DFT results

The (01-12) surface of WO3 (R3c) was studied in r2SCAN+rVV10, where its surface energy equals 0.6 J/m^2.
Within diffusion Monte Carlo on cohesion (with LDA's fixed nodes), Al₅B₃C₆ (No. 8) is found to have a diffusion Monte Carlo cohesive energy of 5.88 eV/atom.
ThCoCl₆ (No. 52) was studied in HSE06+D3, where its calculated band gap Eg equals 4.5 eV.
In the lab, GeI2 (P-3m1) shows a formation enthalpy of -77.83 kJ/mol (powder, 298 K, solution calorimetry). GeI2 (Fd-3m) was studied in r2SCAN, where its formation energy equals -0.3 eV/atom.
Within HSE06, Fe₁₇ZnMg₆O₃₁N (No. 1) is found to have a calculated smallest direct gap of 3.07 eV.
Experiment gives RbCl (Fm-3m) a formation enthalpy of -435.4 kJ/mol, or -2.256 eV/atom (298 K). Within r2SCAN+rVV10, RbCl (No. 221) is found to have a formation energy of -2.3 eV/atom.
Cu₄NiP₂ (No. 63) was studied in r2SCAN+rVV10, where its mass density equals 7.03 g/cm3, its E_compound − E_competing phases equals 20 meV atom⁻¹, its cohesive energy per atom equals 4.25 eV/atom and its DOS at EF equals 0.42 per eV per atom.
Within r2SCAN+rVV10, VNbS₄ (No. 51) is found to have a formation energy of -1.1 eV/atom.
Within r2SCAN+D4, C15H7N5Se (P21) is found to have an average volume per atom of 11 Å3/atom.
NbMnSb (F-43m) was studied in r2SCAN, where its mass density equals 7.96 g/cm3, its E_compound − E_competing phases equals 121 meV atom⁻¹, its cohesive energy per atom equals 4.22 eV/atom and its DOS at EF equals 0.34 per eV per atom.
BiCrMg₂ (No. 65) was studied in r2SCAN+rVV10, where its calculated band gap Eg equals 0.0 eV.
Within r2SCAN+DMFT at 600 K with a fixed double counting, Li6Ni2CuN3 (P-31m) is found to have a magnetic-ion contribution to the states at the poorer edge of the DMFT gap (0 if there is no gap or a wide band sets it) of 0.00 %.
Within r2SCAN with spin-orbit coupling, self-consistent, Mn₃MgTe₆ (No. 163) is found to have a MAE per unit volume K in r2SCAN with self-consistent spin-orbit coupling of 4.25 MJ/m³ and a magnetocrystalline anisotropy energy (MAE) per magnetic atom from self-consistent r²SCAN calculations of 2.428 meV.
In₂ScS₄ (No. 74) was studied in r2SCAN, where its formation energy equals -1.2 eV/atom.
Within r2SCAN, Rb₂C₂ (No. 189) is found to have a formation energy of 0.2 eV/atom.
Measurements on V4O7 (P-1) find a Curie-Weiss temperature of -20 K (fit above the metal-insulator transition). Within HSE06 fit to orders, Magnéli phase V₄O₇ (transition: Curie) is found to have a Curie–Weiss temperature ΘCW from a spin-model fit to HSE06 energies of magnetic orders of 34 K.